Calculated properties

ordered Mg0.5Zn0.5O (R3m), (0001) in-plane biaxial strain of +2.4% | GGA-PBEsol | a-axis lattice constant 3.312 Å | lattice parameter c 15.43 Å | crystallographic density D_x 4.136 g/cc | nearest-neighbor distance averaged over all atoms 1.982 Å | shortest Mg–neighbor distance in the first coordination shell 1.986 Å | maximum first-shell bond length around magnesium 1.993 Å
B2 Co1 Ni1 (P2_1/m), -0.8% uniaxial deformation along [001] | GGA-PBEsol | maximum first-shell bond length around nickel 2.164 Å | average lateral strain 0.240 %
ordered Zr0.25Ti0.75Si0.75Ge0.25 (Pm), (001) in-plane biaxial strain of +1.2% | LDA (VWN) | calculated band gap 0.00 eV
C7 Si5 (Cm), (010) in-plane biaxial strain of +0.5% | r²SCAN | maximum first-shell bond length around silicon 2.768 Å | strain component in the direction normal to (010) -0.041 %
KTlSnF6 (P3m1) | GGA-PBEsol (remark: doubtful) | hole effective mass (harmonic mean over directions) 2.671 m0
ordered Cd0.25Hg0.75S0.75Te0.25 (Pmm2) | PET-OMat-S (machine-learned potential) | cell volume per atom 23.6 A^3/atom
ordered TiVW0.5Mo0.5 (C2/m) | SevenNet-0 (machine-learned potential) | bulk modulus B_0 167 GPa
Nb4 P7 Ta3 (C2/m) | GGA-PBEsol | crystallographic density D_x 8.633 g/cc | nearest-neighbor distance averaged over all atoms 2.464 Å | a-axis lattice constant 17.43 Å | cell length b 3.260 Å | lattice parameter c 8.649 Å | lattice angle β of the conventional cell 117.7 degrees
Br4 Rb1 Tl1 (P2_1/c) | GGA-PBEsol | hole effective mass (harmonic mean over directions) 1.573 m0 | VRH shear modulus G 4.98 GPa | VRH-averaged elastic modulus E 13.37 GPa | Hill-averaged Poisson ratio 0.344 | aggregate compressional wave velocity V_P 2.126 km/s
Mn1 Re1 S4 (P-1), -1.5% uniaxial deformation along [001] | PBE+D3(BJ) (remark: doubtful) | hole effective mass (harmonic mean over directions) 1.402 m0
ordered InSb0.75P0.25 (P-43m), +0.75% uniaxial deformation along [110] | MACE-MPA-0+D3(BJ) (machine-learned potential) | cell volume per atom 32.4 A^3/atom
α-elemental gallium | PET-OMAD-S (machine-learned potential) (remark: without LO-TO splitting) | highest Γ-point phonon frequency 237 1/cm [measured: highest zone-centre phonon = 246 cm⁻¹ (Raman scattering)]
marcasite-type RuAs2 (Pnnm) | WC | calculated lowest direct band-gap energy E_dir 0.784 eV
Co2 I1 P1 (P-6m2), in the Mn2PI lattice | GGA-PBE (remark: doubtful) | spin polarization ratio near the Fermi energy -42.15 %
Ce1 Co4 Si4 Y1 (C2/m), (001) plane strained biaxially by +2%, remaining dimensions unchanged | DFT-LDA | E(ε) − E(0) 12.71 meV atom⁻¹ | mean biaxial stress (tension positive) 7.064 GPa
hexagonal cadmium(II) telluride | Stillinger-Weber (force field) | cell volume per atom 34.0 A^3/atom [measured: CdTe (F-43m): volume = 34.01 Å³/atom (diffraction)]
Cu3 Na1 O2 (R-3m) | MACE-MPA-0 (machine-learned potential) | cell volume per atom 14.8 A^3/atom
Bi1 Lu1 O3 (I4/mcm) | GGA-PBE | cell volume per atom 16.1 A^3/atom
In2AsSb (P-4m2), -0.75% biaxial strain in the (100) plane | DFT-LDA | calculated band gap 0.00 eV [measured: InAs0.50Sb0.50 (alloy, zinc blende, F-43m): band gap = 0.11 eV (film, 5 K, magneto-infrared transmission)]
Ga1 In1 Se3 (R32) | GGA-PBE | crystallographic density D_x 5.730 g/cc | nearest-neighbor distance averaged over all atoms 2.652 Å | a-axis lattice constant 6.806 Å | lattice parameter c 18.27 Å | Se-site bond length averaged over the 4 nearest neighbours 2.721 Å
Ga1 Mo4 Se8 (F-43m), (110) in-plane biaxial strain of -2.4% | GGA-PBEsol (remark: doubtful) | DOS within ~0.4 eV of E_F 0.342 states/eV per atom | spin polarization ratio near the Fermi energy -17.45 %
O3 Si1 Sn1, isolated sheet | HSE06@PBE | calculated lowest direct band-gap energy E_dir 4.904 eV
fluorite cadmium difluoride, pressurized to 4.5 GPa | r²SCAN | temperature of fusion (T_fus) 1249 K [measured: CdF2 (cubic, Fm-3m) at ambient pressure: melting point = 1100 °C]
3R β-indium sesquiselenide, (0001) in-plane biaxial strain of -1.5% | PBE+D3(BJ) | cell volume per atom 24.4 A^3/atom [measured: unstrained In2Se3 (R-3m): volume = 27.85 Å³/atom (diffraction)]
Al1 O4 Sc1 Zn1 (R3m), (0001) in-plane biaxial strain of +1% | GGA-PBEsol | strain component in the direction normal to (0001) -0.862 %
rock-salt calcium monosulfide (Fm-3m) | revPBE | calculated lowest direct band-gap energy E_dir 3.546 eV [measured: smallest direct gap = 5.3 eV]
MgBr2 (magnesium dibromide) (P4_2/mnm) | PBEsol+D3(BJ)-ATM | cell volume per atom 25.4 A^3/atom
In1 S2 Se2 V1 (Cm), +2.25% uniaxial deformation along [001] | DFT-LDA | magnetic moment per atom 0.32 μB/atom
Cs2Se (P63/mmc) | PBE+D3(BJ) | E_f -1.30 eV per atom
NbMnCoAl (F-43m) | GGA-PBE | lowest Γ-point phonon frequency excluding acoustic modes (imaginary reported as negative) 216.1 1/cm
AuLi5Cl6 (R3), +1.2% uniaxial strain along [0001] | PBE0@PBE | calculated lowest direct band-gap energy E_dir 4.793 eV
MoAlGe (P3212), -1.2% biaxial strain in the (0001) plane | GGA-PBEsol | strain component in the direction normal to (0001) 0.510 %